First-principles data

When tetragonal CsAl(CN2)2 [#91] is calculated with HSE06, the theoretical band gap is 5.21 eV. We ran r2SCAN on tetragonal CsRb3CaP [#129] and found that its density is 2.04 g/cm³, its energy above competing phases is 34 meV/atom, its cohesive energy is 1.86 eV/atom and its states at Fermi level is 0.40 per eV per atom. When AgBe2AlO4 [R-3m] (temperature: 300) is calculated with HSE06, the lattice thermal conductivity along c at 300 K by the Boltzmann equation in HSE06 is 25.93 W/(m K). We ran r2SCAN on the (0001) face of rhombohedral LiTi6C5O2 [#166] and found that its surface energy is 0.97 J/m2. When orthorhombic TaNi2Te2 [#62] is calculated with r2SCAN, the net magnetic moment is 0.00 μB/atom. When GaAlN2 [P3m1] is calculated with B3LYP, the formation energy is -1.08 eV/atom. In the lab, Co3Se4 (C2/m) shows a volume of 16.29 Å³/atom (diffraction). We ran r2SCAN on spinel Co3Se4 and found that its volume is 17.8 Å³/atom. We ran HSE06 on triclinic Cu4Al4Si7P12Se4 [#1] and found that its formation energy is -0.45 eV/atom. We ran PBEsol on Li2Rh3As [P-3m1] and found that its phonon-limited resistivity at 300 K along the best direction is 7.33 μΩ cm, its ratio of the highest to the lowest resistivity by direction is 1.19, its phonon-limited resistivity at 77 K by Ziman's formula is 1.19 μΩ cm, its rise of the phonon-limited resistivity with temperature at 300 K is 0.369 % per K, its Drude lifetime of the electrons at 300 K is 19.7 fs and its plasma energy in PBEsol is 5.66 eV. When triclinic Ti2Ta3V3O16 [#1] is calculated with HSE06, the theoretical band gap is 2.49 eV. Experiment gives SiP (Cmc21) a density of 2.4 g/cm³ (powder). When rhombohedral SiP [#160] is calculated with r²SCAN+rVV10, the density is 2.38 g/cm³, the energy above competing phases is -39 meV/atom and the cohesive energy is 4.35 eV/atom. We ran r²SCAN+D4 on rhombohedral TeS2 [#166] and found that its theoretical least direct gap is 0.65 eV. We ran PBEsol, with HSE06's band energies on tetragonal Al5AsP4 [#82] (carriers: electrons) and found that its acoustic phonons' share of the electrons' resistance, to the nearest 5% is 15 %, its electrons' density-of-states mass on HSE06's bands is 0.74 mₑ and its valley factor of the electrons is 3.3. We ran r²SCAN+U+rVV10 with independent particles and HSE06's gap, where absorption reaches 1 per μm on orthorhombic DyCuO3 [#62] (gap: HSE06, wavelength: 589, thickness: 30) (remark: by direct transitions alone, 0.22 eV above the indirect gap) and found that its photon energy at which absorption reaches 1 per μm is 2.46 eV. When monoclinic FeGeO3 [#10] is calculated with r²SCAN+U, the formation energy is -1.71 eV/atom. We ran r2SCAN on AlHfNbO6 [P21/c] and found that its shear modulus is 73.6 GPa and its Young's modulus is 188 GPa.